C12, by material and method

PbTiO3 (P4mm)
- calculated, DFT-PBEsol: 107.5 GPa
- expt.: 101 GPa (single crystal, Brillouin scattering)
- expt.: 97 GPa (perovskite, 300 K, Brillouin scattering)
- expt.: 90 GPa (tetragonal)

rock-salt NaF (Fm-3m)
- calculated, DFT-PBE: 22.02 GPa
- calculated, DFT-PBEsol: 21.86 GPa
- calculated, DFT (LDA): 24.85 GPa
- expt.: 22.9 GPa (4.2 K)
- expt.: 24.59 GPa (300 K)
- expt.: 24.3 GPa (NaCl structure, single crystal, 298 K, adiabatic, ultrasonic)
- expt.: 24.4 GPa (single crystal, 298 K)

A15 V3Si (Pm-3n)
- calculated, DFT (r2SCAN): 141 GPa
- calculated, DFT-PBEsol: 189.6 GPa
- calculated, DFT (LDA): 212 GPa
- expt.: 151 GPa (A15, single crystal, 77 K)
- expt.: 120.9 GPa (A15, single crystal, 298 K)

rhombohedral perovskite LaAlO3
- calculated, DFT (r2SCAN): 140 GPa
- calculated, hybrid DFT (HSE06): 143 GPa
- calculated, DFT-PBEsol: 179.6 GPa
- expt.: 151 GPa (Brillouin scattering and ultrasound)